Computed values

| formula | symmetry | case | method | remark | result | experiment |
|---|---|---|---|---|---|---|
| trigonal SiH | P3̄m1 | -1% biaxial strain in the (0001) plane | PET-MAD-S 1.6+D3(BJ) (machine-learned potential) | without LO-TO splitting | top zone-centre optical mode 2194 cm^-1 | - |
| monoclinic Sc₃InN₄ | C2/m | - | r²SCAN | - | electron effective mass 0.47 m0 | - |
| Sc₂BiSbSe₄Te₂ | - | 2D sheet | WC | doubtful | electron effective mass 0.17 m0 | - |
| tetragonal TiMoAl₆ | P4/mmm | +2% uniaxial strain along [001] | DFT-LDA | - | electronic density of states at the Fermi level N(EF) 0.386 states/eV per atom; stress along the uniaxial loading direction (positive for tension) 4.963 GPa | - |
| SnSO4 | - | sheet | GGA-PBEsol | - | calculated Eg 4.40 eV | - |
| trigonal HfNb₂N₃ | P3̄m1 | on the lattice of HfZr2N3 | GGA-PBEsol | - | density of electronic states g(E) within roughly 0.2 eV on either side of the Fermi level 0.458 states/eV per atom | - |
| hexagonal Ge₃Si | P6₃mc | +4.5% shear strain between [0001] and [1-100] | PET-MAD-S 1.6 (machine-learned potential) | without LO-TO splitting | top zone-centre optical mode 395 cm^-1 | - |
| trigonal Nb₆WC₂O₅ | P3m1 | on the lattice of Nb6WC2N5 | GGA-PBEsol | - | average nearest-neighbor distance 2.174 angstrom; average nearest-neighbor distance at the 6-coordinate O site 2.235 angstrom | - |
| trigonal ZnSiN₂ | P3m1 | +2% biaxial strain in the (11-20) plane | PET-MAD-S 1.6 (machine-learned potential) | without LO-TO splitting | top zone-centre optical mode 994 cm^-1 | - |
| trigonal Ni₂PCl | P3m1 | - | PET-OMat-S (machine-learned potential) | - | average volume per atom 15.9 Å^3/atom | - |
| Li3TlV2O6 | Pc | - | PBE+U | - | E_form -2.20 eV atom⁻¹ | - |
| Zn2SeTe | P3m1 | +0.75% biaxial strain in the (11-20) plane | DFT-LDA | - | average volume per atom 24.8 Å^3/atom | - |
| monoclinic NbTi₃Si₃Ge | Pm | +2% uniaxial strain along [100] | GGA-PBEsol | - | average volume per atom 15.0 Å^3/atom | - |
| SnSSe | - | 2D sheet | HSE06+SOC | - | calculated lowest direct band-gap energy E_dir 2.090 eV | - |
| MgZn5S6 | Cm | at 4 GPa | GGA-PBE | - | calculated lowest direct band-gap energy E_dir 2.431 eV | - |
| SnSiGe2 | P3m1 | - | rVV10 | without LO-TO splitting | top zone-centre optical mode 333 cm^-1 | - |
| trigonal SnSi₃ | P3m1 | -0.8% uniaxial strain along [11-20] | DFT-LDA | - | a-axis lattice constant 3.995 angstrom; c 6.635 angstrom; crystallographic density Dx 3.696 g cm⁻³; average nearest-neighbor distance 2.402 angstrom; shortest center-to-vertex distance in the Si coordination polyhedron 2.348 angstrom; maximum first-shell Si–neighbour separation r_max 2.578 angstrom | - |
| trigonal NbMoS₃Se | P3m1 | - | DFT-LDA | - | density of electronic states g(E) within roughly 0.4 eV on either side of the Fermi level 0.364 states/eV per atom | - |
| trigonal Cd₄Se₃Te | P3m1 | -1.5% uniaxial strain along [0001] | r²SCAN | - | a-axis lattice constant 4.436 angstrom; c 14.19 angstrom; crystallographic density Dx 5.591 g cm⁻³; average nearest-neighbor distance 2.670 angstrom; shortest center-to-vertex distance in the Se coordination polyhedron 2.644 angstrom; maximum first-shell Se–neighbour separation r_max 2.678 angstrom | - |
| ScIn2AlO6 | R3 | - | DFT-LDA | doubtful | directional harmonic mean hole mass ⟨1/mh*⟩⁻¹ 2.190 m0 | - |
| cubic MnS | Fm3̄m | - | GGA-PBEsol | not the ground state; without LO-TO splitting | top zone-centre optical mode 260 cm^-1 | MnS (rock salt, Fm-3m): highest zone-centre phonon = 185 cm⁻¹ (infrared reflectance) |
| trigonal LiInS₂ | P3m1 | - | DFT-LDA | without LO-TO splitting | top zone-centre optical mode 452 cm^-1 | LiInS2 (Pna21): highest zone-centre phonon = 400.4 cm⁻¹ (single crystal, polarized infrared reflectivity fit) |
| Si5GeN8 | Pm | -1.6% biaxial strain in the (100) plane | AM05 | - | calculated lowest direct band-gap energy E_dir 4.336 eV | - |
| orthorhombic Ti₃MoN₂ | Imm2 | -3% biaxial strain in the (100) plane | r²SCAN | - | maximum first-shell Ti–neighbour separation r_max 2.153 angstrom; out-of-plane strain normal to (100) 3.226 % | - |
| ThRu3Si2 | P6/mmm | +3% biaxial strain in the (11-20) plane | r²SCAN | - | density of electronic states g(E) within roughly 0.2 eV on either side of the Fermi level 0.693 states/eV per atom; ΔE vs. the undeformed cell 32.75 meV/atom; mean in-plane normal stress in the tension-positive convention 9.518 GPa | - |
| rhombohedral In₂SeS | R3m | - | PBE+D3(BJ) | - | average volume per atom 27.8 Å^3/atom | - |
| orthorhombic Si₃Ge₂Sn | Imm2 | - | PET-OMAD-S (machine-learned potential) | - | Debye temperature from elastic constants 342.2 K | - |
| tetragonal MgHg₄S₅ | I4̄m2 | on the lattice of CdHg4S5 | GGA-PBEsol | - | average nearest-neighbor distance 2.531 angstrom; average nearest-neighbor distance at the 4-coordinate Mg site 2.470 angstrom | - |
| Ga3Al5N8 | P3m1 | P3m1 order with 38% unlike pairs | HSE06@PBE | - | calculated Eg 4.45 eV | - |
| tetragonal WMoO₆ | P4/n | - | GGA-PBE | doubtful | directional harmonic mean hole mass ⟨1/mh*⟩⁻¹ 3.084 m0 | - |
| monoclinic In₄GaBP₆ | Cm | - | r²SCAN | - | electron effective mass 0.18 m0 | - |
| orthorhombic Pb₃HfNb₂O₉ | Cmmm | -1% biaxial strain in the (100) plane | DFT-LDA | - | a-axis lattice constant 5.796 angstrom; lattice parameter b 16.88 angstrom; c 3.992 angstrom; crystallographic density Dx 9.606 g cm⁻³; average nearest-neighbor distance 2.159 angstrom; shortest center-to-vertex distance in the O coordination polyhedron 1.985 angstrom | - |